Computed values

We ran DFT-LDA on an Al4 Ni1(10-11) slab [R-3m, rhombohedral] (4.9 Å thick film) and found that its density of states within about 0.2 eV of the Fermi level is 0.500 states/eV per atom. When a Hg2 K1(110) slab [Imma, orthorhombic] (6.5 Å thick film) is calculated with r2SCAN meta-GGA, the mean distance to the nearest neighbour is 3.206 Å, the distance between the film's outermost nuclei is 5.763 Å and the shortest distance between two atoms is 3.025 Å. When As1 Ga3 P2 [Cc, monoclinic] is calculated with r2SCAN meta-GGA, the energy of formation is -0.5 eV/atom. When a freestanding sheet of ordered In$_{0.5}$Ga$_{0.5}$Se$_{0.5}$Te$_{0.5}$ [P3m1, trigonal] (layer count 1) is calculated with PBE+D3(BJ), the mean distance to the nearest neighbour is 2.639 Å, the height between the outermost atoms is 5.250 Å and the lattice constant a is 4.037 Å. We ran DFT (PBEsol) on the Al$_{Ga}$ defect in copper gallium selenide [P3m1, trigonal] (1 in every 9 substituted) and found that its substitution energy is -0.5 eV. We ran DFT (PBEsol) on C2 N4 Nb1 Ta4 V1 [P3m1, trigonal] (remark: doubtful: it includes the strain energy of another functional's geometry) and found that its energy of formation is -1.1 eV/atom. We ran DFT-LDA on a freestanding sheet of 1T-hafnium disulphide (N = 4 layers) and found that its calculated smallest direct gap is 1.703 eV. We ran DFT (PBEsol) on the V$_{Cu}^{0}$ defect (16-fold site) in Cu5 Zr1 [F-43m, cubic] (24-atom supercell) and found that its density of states within about 0.4 eV of the Fermi level is 0.493 states/eV per atom. When ordered Al$_{0.75}$Ga$_{0.25}$P [P-43m, cubic] is calculated with DFT (PBEsol), the lattice constant a is 5.464 Å. In experiments on HfO2 (monoclinic, P21/c), the smallest direct gap is 5.61 eV (powder, 300 K, diffuse reflectance). We ran PBE0@PBE on HfO2 [P42/nmc] and found that its calculated smallest direct gap is 7.276 eV. When an Al1 Co2 Ti1(110) slab [P4/mmm, tetragonal] (4.1 Å thick film) is calculated with DFT-LDA, the work function is 4.7 eV. When the Br$_{O}$ defect (next to 2 Ta) in Nb1 O5 Ta1 [Pm, monoclinic] (1 in every 20 substituted) is calculated with r2SCAN meta-GGA (remark: doubtful: it includes the strain energy of another functional's geometry), the substitution energy is 4.4 eV.